Calculated properties

crystal	space group	case	functional	remark	result	lab value
M'-YTaO4	P2/c	-	DFT-PBE	-	length of lattice vector a 5.148 Å; unit cell dimension b 5.539 Å; unit-cell parameter c 5.335 Å; calculated density 7.335 g cm⁻³; nearest-neighbor distance averaged over all atoms 1.991 Å; angle between the a and c axes of the conventional cell 96.46 °	a = 5.108 Å (powder XRD, on the paper's own axes); YTaO4 (M' monoclinic, P2/c): density = 7.55 g/cm³ (lightly doped phosphor)
rhombohedral CdPbSTe	R3m, #160	arsenic replacing tellurium, dopant: As, 25%	DFT-r2SCAN	-	length of lattice vector a 4.191 Å; unit-cell parameter c 20.90 Å; average of the 6 shortest interatomic distances from the doping site 2.985 Å; ΔV/V (per-atom volumes) -2.445 %	-
tetragonal Zr2GeSiO8	P-4m2, #115	aluminum replacing zirconium, on 1 of 4 sublattice sites	DFT-PBEsol	-	length of lattice vector a 5.827 Å; unit-cell parameter c 8.214 Å; average of the 4 shortest interatomic distances from the doping site 1.736 Å; ΔV/V (per-atom volumes) -5.045 %	-
open-framework elemental silicon (Si24)	-	substitutional antimony dopant (site 3 of 3), on 1 of 36 sublattice sites	DFT-PBEsol	-	length of lattice vector a 3.888 Å; unit cell dimension b 10.70 Å; unit-cell parameter c 12.61 Å; average of the 4 shortest interatomic distances from the doping site 2.574 Å; ΔV/V (per-atom volumes) 1.356 %	-
monoclinic Sn2GeSi3N8	C2, #5	-	DFT-PBE	-	length of lattice vector a 9.722 Å; unit cell dimension b 6.924 Å; unit-cell parameter c 6.826 Å	-
Mg2Hg2SeTe3	Pmm2	Sb substituting for Te (site 2 of 2), 16.7% Sb	DFT-PBE	-	length of lattice vector a 4.529 Å; unit cell dimension b 9.243 Å; unit-cell parameter c 6.443 Å; average of the 4 shortest interatomic distances from the doping site 2.793 Å; ΔV/V (per-atom volumes) -0.157 %	-
monoclinic Ge7Si5	Cm, #8	-	DFT-PBEsol	-	length of lattice vector a 13.08 Å; unit cell dimension b 3.950 Å; unit-cell parameter c 11.14 Å	-
hexagonal Zn2CdSe3	P63mc, #186	lithium replacing zinc (site 1 of 2), on 1 of 12 sublattice sites	DFT-PBEsol	-	length of lattice vector a 4.060 Å; unit-cell parameter c 20.30 Å; average of the 4 shortest interatomic distances from the doping site 2.503 Å; ΔV/V (per-atom volumes) -0.136 %	-
half-Heusler TiPtGe	F-43m	-	DFT-PBEsol	-	length of lattice vector a 5.918 Å; calculated density 10.11 g cm⁻³; nearest-neighbor distance averaged over all atoms 2.563 Å; minimum nearest-neighbour distance 2.563 Å	a = 5.935 Å (powder, diffraction)
Al2TeSe	P63mc	As substituting for Se, 1 in 8	r²SCAN+D3(BJ)	-	length of lattice vector a 3.933 Å; unit-cell parameter c 16.59 Å; average of the 3 shortest interatomic distances from the doping site 2.436 Å; ΔV/V (per-atom volumes) -1.181 %	-
In	I4/mmm	-	DFT-PBE	doubtful: the k-mesh, or the interpolation on it, may be too coarse	length of lattice vector a 3.472 Å; unit-cell parameter c 4.561 Å; nearest-neighbor distance averaged over all atoms 3.351 Å	a = 3.25, c = 4.95 Å (tetragonal, 298 K)
α-beryllium dichloride	-	bromine replacing chlorine, on 1 of 20 sublattice sites	r²SCAN+D3(BJ)	-	length of lattice vector a 5.204 Å; unit cell dimension b 9.789 Å; unit-cell parameter c 5.218 Å; average of the 2 shortest interatomic distances from the doping site 2.183 Å; ΔV/V (per-atom volumes) 1.355 %	-
rhombohedral NbTaLi2O6	R3, #146	titanium replacing niobium, on 1 of 4 sublattice sites	DFT-PBE	-	length of lattice vector a 5.182 Å; unit-cell parameter c 13.94 Å; average of the 6 shortest interatomic distances from the doping site 1.994 Å; ΔV/V (per-atom volumes) -0.428 %	-
monoclinic Pd2Pt2GeSi3	Pm, #6	aluminum replacing germanium, on 1 of 4 sublattice sites	DFT-PBEsol	-	length of lattice vector a 5.582 Å; unit cell dimension b 3.570 Å; unit-cell parameter c 6.019 Å; average of the 8 shortest interatomic distances from the doping site 2.625 Å; ΔV/V (per-atom volumes) -0.361 %	-
trigonal MoHfCN	P3m1, #156	-	DFT-PBEsol	-	length of lattice vector a 2.970 Å; unit-cell parameter c 5.731 Å; calculated density 11.40 g cm⁻³; nearest-neighbor distance averaged over all atoms 2.197 Å; minimum nearest-neighbour distance 2.157 Å	-
monoclinic AlGa2In2Sb5	C2, #5	cadmium replacing gallium (site 2 of 2), on 1 of 6 sublattice sites	DFT-r2SCAN	-	length of lattice vector a 6.329 Å; unit cell dimension b 31.79 Å; unit-cell parameter c 4.467 Å; average of the 4 shortest interatomic distances from the doping site 2.796 Å; ΔV/V (per-atom volumes) 0.987 %	-
cubic PbLi3	Fm-3m, #225	-	DFT-r2SCAN	-	length of lattice vector a 6.645 Å	a = 6.687 Å (β-Li3Bi type, X-ray diffraction)
SiGe7	Amm2	-	DFT-PBE	-	length of lattice vector a 4.061 Å; unit cell dimension b 8.102 Å; unit-cell parameter c 11.43 Å	-
monoclinic SnPb4Te5	C2/m, #12	bismuth replacing lead (site 1 of 2), on 1 of 12 sublattice sites	DFT-r2SCAN	-	length of lattice vector a 7.939 Å; unit cell dimension b 4.558 Å; unit-cell parameter c 19.12 Å; average of the 6 shortest interatomic distances from the doping site 3.207 Å; ΔV/V (per-atom volumes) -0.275 %	-
2H-SiGe	-	-	DFT-PBE	-	length of lattice vector a 3.943 Å; unit-cell parameter c 6.511 Å; calculated density 3.815 g cm⁻³; nearest-neighbor distance averaged over all atoms 2.419 Å; minimum pair distance r_min (H atoms omitted) 2.419 Å	-
rhombohedral perovskite cesium triiodogermanate	-	-	DFT-r2SCAN	-	length of lattice vector a 8.443 Å; unit-cell parameter c 10.83 Å; calculated density 4.369 g cm⁻³; nearest-neighbor distance averaged over all atoms 3.045 Å; average bond length from Cs to its 12 closest atoms 4.289 Å	a = 8.358, c = 10.61 Å (293 K, diffraction)
Ta2Si	I4/mcm	Ga substituting for Si, 1 in 8	DFT-PBE	-	length of lattice vector a 6.206 Å; unit-cell parameter c 5.096 Å; average of the 10 shortest interatomic distances from the doping site 2.653 Å; ΔV/V (per-atom volumes) 0.633 %	-
Au5Sn	R32	-	DFT-PBEsol	-	length of lattice vector a 5.060 Å; unit-cell parameter c 14.49 Å	a = 5.092, c = 14.333 Å (diffraction)
L12 YPt3	Pm-3m	Co substituting for Pt, 1 in 24	DFT-PBEsol	-	length of lattice vector a 4.053 Å; average of the 12 shortest interatomic distances from the doping site 2.834 Å; ΔV/V (per-atom volumes) -0.705 %	-
rhombohedral Sn2S3Se	R-3m, #166	-	DFT (LDA)	-	length of lattice vector a 7.386 Å; unit-cell parameter c 17.67 Å; calculated density 4.923 g cm⁻³; nearest-neighbor distance averaged over all atoms 2.580 Å; average bond length from Sn to its 6 closest atoms 2.590 Å	-
rhombohedral SnGe	R-3m, #166	-	DFT-PBEsol	-	length of lattice vector a 4.321 Å; unit-cell parameter c 21.17 Å; calculated density 5.568 g cm⁻³; nearest-neighbor distance averaged over all atoms 2.556 Å; minimum pair distance r_min (H atoms omitted) 2.465 Å	-
beta-SbO2	C2/c	-	DFT-PBEsol	-	length of lattice vector a 12.09 Å; unit cell dimension b 4.881 Å; unit-cell parameter c 5.412 Å; calculated density 6.621 g cm⁻³; nearest-neighbor distance averaged over all atoms 2.012 Å; angle between the a and c axes of the conventional cell 104.9 °	a = 12.057, b = 4.835, c = 5.384 Å (single crystal, single-crystal X-ray diffraction, on the paper's own axes); SbO2 (phase not stated): density = 6.64 g/cm³ (artificial, from specific gravity)
rhombohedral MoWB4	R3m, #160	selenium replacing boron (site 2 of 4), on 1 of 16 sublattice sites	DFT (LDA)	-	length of lattice vector a 3.031 Å; unit-cell parameter c 21.02 Å; average of the 3 shortest interatomic distances from the doping site 2.121 Å; ΔV/V (per-atom volumes) 4.652 %	-
rhombohedral GeBi2Te4	R-3m, #166	arsenic replacing tellurium (6-fold site), on 1 of 16 sublattice sites	rev-vdW-DF2	-	length of lattice vector a 4.327 Å; unit-cell parameter c 41.05 Å; average of the 6 shortest interatomic distances from the doping site 2.948 Å; ΔV/V (per-atom volumes) -2.476 %	-
orthorhombic PdTiSi2	Pmn21, #31	-	DFT-PBEsol	-	length of lattice vector a 3.910 Å; unit cell dimension b 5.724 Å; unit-cell parameter c 5.043 Å	-
monoclinic AlGa4In3P8	Pm, #6	zinc replacing gallium (site 2 of 4), on 1 of 8 sublattice sites	DFT-PBE	-	length of lattice vector a 6.974 Å; unit cell dimension b 3.980 Å; unit-cell parameter c 13.33 Å; average of the 4 shortest interatomic distances from the doping site 2.397 Å; ΔV/V (per-atom volumes) -0.244 %	-
rhombohedral In7P2As5	R3m, #160	-	DFT-r2SCAN	-	length of lattice vector a 4.278 Å; unit-cell parameter c 73.36 Å	-